Computed values

crystal; space group; case; lab value; functional; work function [eV]
TiNbC₂; R3̄m; (112̄0) surface plane, 9.3 Å film; -; DFT (PBE); 3.86
orthorhombic NiGe; Pnma; (010) surface plane, 5.2 Å film; -; DFT (PBEsol); 4.58
TaIrSi; Pnma; (010) surface plane, 7.6 Å film; -; DFT (PBEsol); 4.95
WTe₂; Pmn2₁; atomically thin sheet, 2 layers; WTe2 (Pmn21): work function = 4.9 eV ((001) face, laser ARPES); PBE+D3(BJ); 4.39
bcc Ta; -; (110) surface plane, 9.3 Å film; work function = 4.8 eV (bcc, single crystal, (110) face, thermionic emission); DFT-LDA; 5.03
NiAl; -; (110) film, about 14 Å thick, with Fe for the outermost Al; -; DFT (PBEsol); 4.81
PtTe; -; thin film exposing the (101̄0) face, about 7 Å thick, with S for the outermost Te; -; DFT (PBE); 5.62
HfTi₂N₃; P3̄m1; (101̄0) surface plane, 10.7 Å film; -; DFT (PBEsol); 4.09